First-principles data

crystal, symmetry, case, method, atomic volume [Å³/atom], experimental value
MgNb3, Fm-3m, -, DFT-PBEsol, 18, -
tetragonal ordered Na0.8Li0.2Br, I4/mmm, -, DFT-PBE, 26, -
tetragonal LiInO, P4/mmm, -, DFT-r2SCAN, 13, -
cubic perovskite cesium germanium iodide, -, -, SCAN, 41, "CsGeI3 (R3m): volume = 42.79 Å³/atom (293 K, diffraction)"
TiO2-II, Pbcn, -, DFT-PBE, 10, TiO2 (P42/mnm): volume = 10.41 Å³/atom (diffraction)
tetragonal SnPbO2, P4mm, -, r2SCAN+D3(BJ), 18, -
rhombohedral ScLuYLaO6, R3, -, DFT-r2SCAN, 16, -
vanadium dioxide(B), C2/m, -3% uniaxial strain along [100], DFT-PBEsol, 11, unstrained VO2 (C2/m): volume = 11.42 Å³/atom (diffraction)